Q: What does r2SCAN give for Ga5CuPd6 [P2/m]?
A: The plasma frequency ω_p is 6.92 eV, the √⟨v_F²⟩ is 8.58 ×10⁵ m/s, the electrical resistivity times electron MFP is 8.99 ×10⁻¹⁶ Ω m², the smallest principal plasma frequency is 6.76 eV, the maximum plasma frequency is 7.03 eV and the product of bulk resistivity and mean free path (ρ_0λ) along the optimal axis is 8.65 ×10⁻¹⁶ Ω m².

Task: estimate the r2SCAN result for VLiK2O4 [C2/m].
Answer: conduction-band effective mass 11.00 m0

Q: What does r²SCAN with spin–orbit coupling give for C13H10BrN3O2 [P-1]?
A: The valence-band spin splitting is 0.00 meV, the spin-splitting parameter α of the valence band is 0.00 eV Å, the energy separation of the spin-split conduction bands is 0.00 meV and the conduction-band spin-splitting coefficient α is 0.00 eV Å.

Q: What does r2SCAN give for Ga2Rh [Pnma]?
A: The shear modulus G is 78.4 GPa, the tensile modulus is 198 GPa, the Poisson's coefficient ν is 0.27, the D_calc is 9.00 g/cm3, the modulus of hydrostatic compression is 138 GPa and the elastic anisotropy index Aᵁ is 0.31.

Q: What does r2SCAN give for Ta4TiBa3O15 [Pc]?
A: The D_calc is 7.50 g/cm3.

Q: What does r2SCAN give for RuAlBa2O6 [R-3m]?
A: The net magnetic moment μ is 0.00 μ_B/atom.

Task: estimate the r2SCAN result for ordered Hf1.5Zr0.5CTe [P3m1].
Answer: stiffness matrix element C11 269 GPa, stiffness matrix element C12 77.7 GPa, stiffness matrix element C13 88.3 GPa, stiffness matrix element C33 290 GPa, stiffness matrix element C44 113 GPa and stiffness matrix element C14 -0.2 GPa

Q: What does r2SCAN give for MgMoPd6 [P4/mmm]?
A: The bulk modulus is 176 GPa.

Q: What does r²SCAN+U give for CsEuB3H12 [P2_12_12]?
A: The Θ_CW is -0.39 K.

Q: What does r2SCAN give for Pd3Ti [P6_3/mmc]?
A: The average imaginary part of the interband relative permittivity (800–2500 nm) is 31.

Task: estimate the r2SCAN result for Pt2La3Ge4 [C2/m].
Answer: bulk modulus 92 GPa

Q: What does r²SCAN+U give for Fe3TiSn2P6O24 [R3]?
A: The V_zz at the Ti nucleus is 0.40 ×10²¹ V/m², the EFG asymmetry (Ti) is 0.00, the magnitude of the Ti quadrupole coupling constant is 2.41 MHz and the highest NQR transition frequency for Ti is 0.516 MHz.

Task: estimate the r2SCAN result for Ti5P2 [C2/c].
Answer: real part of the dielectric function at 633 nm -0.78 and imaginary relative permittivity (2nk) at 633 nm 24

Task: estimate the r2SCAN result for Co2ZnTe4 [Fd-3m].
Answer: stiffness matrix element C11 113 GPa, stiffness matrix element C12 51.2 GPa and stiffness matrix element C44 40.0 GPa

Task: estimate the r2SCAN result for CrTiC [P-62m].
Answer: bulk resistivity times mean free path along the axis where the product is largest 35.3 ×10⁻¹⁶ Ω m² and charge-current spin polarization P_j -46 %

Q: What does r²SCAN+U give for Nd3Fe5O12 [Ia-3d] (remark: 4f levels left out)?
A: The hull distance is 3 meV atom⁻¹, the D_calc is 5.94 g/cm3 and the net magnetisation without the 4f contribution is 5 μB per formula unit.

Q: What does r²SCAN+rVV10 give for Ag5Br5Cl2 [P-1]?
A: The V_zz at the Cl nucleus is -4.43 ×10²¹ V/m², the EFG asymmetry (Cl) is 0.47, the magnitude of the Cl quadrupole coupling constant is 8.75 MHz and the highest NQR transition frequency for Cl is 4.53 MHz.

Task: estimate the r2SCAN result for Al4AgCu8 [Pmm2].
Answer: L* (CIELAB colour) 83, colour parameter a* -1, b* coordinate in CIELAB colour space 1 and chroma in the CIE L*a*b* colour space 2

Q: What does r2SCAN give for Ga3Mn2 [P-3m1]?
A: The ΔH_f is -0.15 eV atom⁻¹.

Task: estimate the r²SCAN+rVV10 result for Cs2BeTiTe4 [Fddd].
Answer: d_NN(Be–Te) 2.50 Å, d_NN(Ti–Te) 2.59 Å and d_NN(Cs–Te) 3.82 Å

Q: What does r2SCAN give for FeZr2P [P2_1/m]?
A: The average spin moment per Fe atom including induced moments is 1.73 μB.

Task: estimate the r²SCAN+rVV10 shifted to the HSE06 gap result for CsAs4O6I [P6/mmm].
Answer: n_o(589 nm) 2.16 and c-axis refractive index at 589 nm 1.98

Q: What does r2SCAN give for Cu5Ga4 [P-1]?
A: The L* (CIELAB colour) is 89, the colour parameter a* is 0.00, the b* coordinate in CIELAB colour space is 4 and the chroma in the CIE L*a*b* colour space is 4.

Q: What does r²SCAN+rVV10 give for IrAgK2Br6 [R-3]?
A: The atomic volume is 27.9 Å3/atom.

Q: What does r²SCAN with spin–orbit coupling give for Ga2NiCo [P4/mmm]?
A: The cobalt orbital moment m_orb for S ∥ c is 0.041 μB, the nickel orbital moment m_orb for S ∥ c is 0.012 μB, the Co orbital moment for magnetization along the a axis is 0.039 μB and the Ni orbital moment for magnetization along the a axis is 0.005 μB.

Task: estimate the r2SCAN result for Ca2P2Se6 [P2_1/c].
Answer: V_zz at the Ca nucleus -1.13 ×10²¹ V/m², EFG asymmetry (Ca) 0.78, magnitude of the Ca quadrupole coupling constant 1.12 MHz, highest NQR transition frequency for Ca 0.224 MHz, V_zz at the P nucleus 0.30 ×10²¹ V/m² and EFG asymmetry (P) 0.81

Task: estimate the r2SCAN result for CuPt3Ba2Ge4 [P-4m2].
Answer: N(E_F) 0.51 per eV per atom

Q: What does r²SCAN+rVV10 give for ordered Rb0.5K1.5CuAs [Pm]?
A: The conduction-band effective mass is 0.42 m0.

In experiments on Fe2YbGe2 (I4/mmm), the Debye temperature is 253 K (calorimetric, T^3 term of the heat capacity).
Task: estimate the r2SCAN result for Fe2YbGe2 [I4/mmm] (remark: metallic, and in good metals electrons carry most of the heat).
Answer: Pugh's ductility index (B/G) 2.05, longitudinal speed of sound 4.21 km s⁻¹, shear sound velocity 2.29 km s⁻¹, average sound speed v_avg 2.55 km s⁻¹, Debye temperature 298 K and minimum lattice contribution to the thermal conductivity 0.75 W/mK

Task: estimate the r2SCAN result for sodium metasilicate [Cmc2_1].
Answer: energy offset between the first and second valence bands 0.00 eV

Task: estimate the r2SCAN result for MnCu2GeTe2S2 [C2].
Answer: d_NN(Cu–S) 2.29 Å, d_NN(Ge–S) 2.30 Å, d_NN(Mn–S) 2.43 Å and d_NN(Cu–Te) 2.58 Å

Task: estimate the r²SCAN+U result for Co2Sr3O5Cl2 [Imm2].
Answer: calculated minimum direct band gap 1.59 eV